DFT results

Within RPBE//rev-vdW-DF2, pyrite-type PtP2 (Pa-3, No. 205) (remark: not checked against measurements) is found to have a formation energy per atom (from solid Pt and black phosphorus) of -0.69 eV atom⁻¹.
Within optB88-vdW//rev-vdW-DF2, Rh2Zn11 (I-43m) (remark: not checked against measurements) is found to have a formation energy per atom of -0.23 eV atom⁻¹.
IrAl3 (P63/mmc, No. 194) was studied in r2SCAN+rVV10//rev-vdW-DF2, where its formation energy per atom equals -0.72 eV atom⁻¹.
Within RPBE//rev-vdW-DF2, MoH (P63/mmc) (remark: not checked against measurements) is found to have a formation energy per atom of 0.06 eV atom⁻¹.
Within optB88-vdW//rev-vdW-DF2, NbBr5 (Pnma, No. 62) (remark: not checked against measurements) is found to have a formation energy per atom (from solid Nb and Br₂ gas) of -1.22 eV atom⁻¹.
NbN (P-6m2, No. 187) was studied in RPBE on rescaled r2SCAN geometries, where its formation energy per atom equals -0.97 eV atom⁻¹. In the lab, NbN (phase not stated) shows a formation enthalpy of -235.9 kJ/mol (298 K).
Within rev-vdW-DF2, γ′-Ni3Al (Pm-3m) is found to have a formation energy per atom of -0.44 eV atom⁻¹. As measured, it has a formation enthalpy of -37.6 kcal/mol (Cu3Au type).
Ti5O9 (P-1) was studied in optB88-vdW//rev-vdW-DF2 (remark: not checked against measurements; open d shells are described poorly without a U; a lower electronic state may exist), where its formation energy per atom equals -3.27 eV atom⁻¹. In experiments on Ti5O9 (P-1), the formation enthalpy is -4319.5 kJ/mol (298 K).
C15 HfZn2 (Fd-3m) was studied in rev-vdW-DF2 (remark: not checked against measurements), where its formation energy per atom equals -0.21 eV atom⁻¹.
MnP-type PdSi (Pnma, No. 62) was studied in RPBE//rev-vdW-DF2 (remark: counts from a falsely ferromagnetic state of an element), where its formation energy per atom equals -0.51 eV atom⁻¹. As measured, it has a formation enthalpy of -57.7 kJ/mol (298 K).
Within r2SCAN+rVV10//rev-vdW-DF2, MoBr2 (Cmce, No. 64) (remark: not checked against measurements) is found to have a formation energy per atom (from solid Mo and Br₂ gas) of -0.99 eV atom⁻¹.
AuAl2 (Fm-3m, No. 225) was studied in r2SCAN meta-GGA, where its formation energy per atom equals -0.49 eV atom⁻¹. As measured, AuAl2 (Fm-3m) has a formation enthalpy of -30.2 kcal/mol (298 K).
AlB2-type NbB2 (P6/mmm) was studied in RPBE//rev-vdW-DF2 (remark: not checked against measurements), where its formation energy per atom equals -0.72 eV atom⁻¹. In experiments on it, the formation enthalpy is -60 kcal/mol, or -0.867 eV/atom (298 K).
Ni3Si (Pm-3m, No. 221) was studied in RPBE on rescaled r2SCAN geometries, where its formation energy per atom equals -0.43 eV atom⁻¹. Experiment gives it a formation enthalpy of -149 kJ/mol, or -0.386 eV/atom (298 K).
Within r2SCAN+rVV10//rev-vdW-DF2, MoAl5 (P6322) is found to have a formation energy per atom of -0.26 eV atom⁻¹.
Within optB88-vdW//rev-vdW-DF2, PdF3 (R-3c, No. 167) (remark: not checked against measurements; counts from a falsely ferromagnetic state of an element; open d shells are described poorly without a U) is found to have a formation energy per atom of -1.39 eV atom⁻¹. When Pd2F6 (R-3) is measured, the formation enthalpy is -967.4 kJ/mol (298.15 K, fluorine bomb calorimetry).
Within r2SCAN+rVV10 on rescaled r2SCAN geometries, TaSi2 (P6222, No. 180) is found to have a formation energy per atom of -0.48 eV atom⁻¹. Measurements on it find a formation enthalpy of -28 kcal/mol (approximate value).
Within rev-vdW-DF2, TaP (I41md, No. 109) (remark: not checked against measurements) is found to have a formation energy per atom (from solid Ta and black phosphorus) of -0.97 eV atom⁻¹.
Within rev-vdW-DF2, TiBr2 (P-3m1, No. 164) (remark: not checked against measurements; has imaginary modes; open d shells are described poorly without a U) is found to have a formation energy per atom (from solid Ti and Br₂ gas) of -1.29 eV atom⁻¹.
Within r2SCAN+rVV10//rev-vdW-DF2, Ta5N6 (P63/mcm) (remark: not checked against measurements) is found to have a formation energy per atom of -1.37 eV atom⁻¹.
Within rev-vdW-DF2, Sc4C3 (I-43d) (remark: not checked against measurements) is found to have a formation energy per atom of -0.60 eV atom⁻¹.
Pd2Zn (Pnma, No. 62) was studied in optB88-vdW//rev-vdW-DF2 (remark: not checked against measurements; counts from a falsely ferromagnetic state of an element), where its formation energy per atom equals -0.46 eV atom⁻¹.
Within r2SCAN+rVV10//rev-vdW-DF2, δ-Ni2Al3 is found to have a formation energy per atom of -0.63 eV atom⁻¹. Experimentally, Ni2Al3 (P-3m1) has a formation enthalpy of -282.6 kJ/mol (δ).
rhombohedral MoB2 was studied in RPBE//rev-vdW-DF2 (remark: not checked against measurements), where its formation energy per atom equals -0.44 eV atom⁻¹. In the lab, MoB2 (phase not stated) shows a formation enthalpy of -23 kcal/mol (298 K).
V5Si3 (I4/mcm) was studied in RPBE//rev-vdW-DF2, where its formation energy per atom equals -0.57 eV atom⁻¹. In the lab, V5Si3 (I4/mcm) shows a formation enthalpy of -400 kJ/mol (298 K).
Within r2SCAN+rVV10//rev-vdW-DF2, Nb6Zn7 (R-3m, No. 166) (remark: not checked against measurements) is found to have a formation energy per atom of -0.21 eV atom⁻¹.
Within PBEsol on r2SCAN geometries, V2AlC (P63/mmc, No. 194) is found to have a formation energy per atom (against diamond) of -0.58 eV atom⁻¹.
Within RPBE//rev-vdW-DF2, NbF5 (C2/m) (remark: not checked against measurements; has imaginary modes) is found to have a formation energy per atom of -3.02 eV atom⁻¹. In experiments on it, the formation enthalpy is -1813.8 kJ/mol, or -3.1331 eV/atom (298 K).
Within r2SCAN+rVV10//rev-vdW-DF2, rhombohedral Al4C3 (remark: not checked against measurements) is found to have a formation energy per atom of -0.23 eV atom⁻¹. Experiment gives it a formation enthalpy of -209 kJ/mol (298 K).
Within RPBE//rev-vdW-DF2, WOCl4 (I4, No. 79) (remark: not checked against measurements; has imaginary modes) is found to have a formation energy per atom (from solid W and O₂ gas and Cl₂ gas) of -1.12 eV atom⁻¹.
NiSi (Pnma) was studied in RPBE on r2SCAN geometries, where its formation energy per atom equals -0.46 eV atom⁻¹. Experiment gives it a formation enthalpy of -86.3 kJ/mol.
TiN (Fm-3m) was studied in PBEsol on rescaled r2SCAN geometries, where its formation energy per atom equals -1.93 eV atom⁻¹. In experiments on it, the formation enthalpy is -337.9 kJ/mol (fcc metal lattice, 298 K).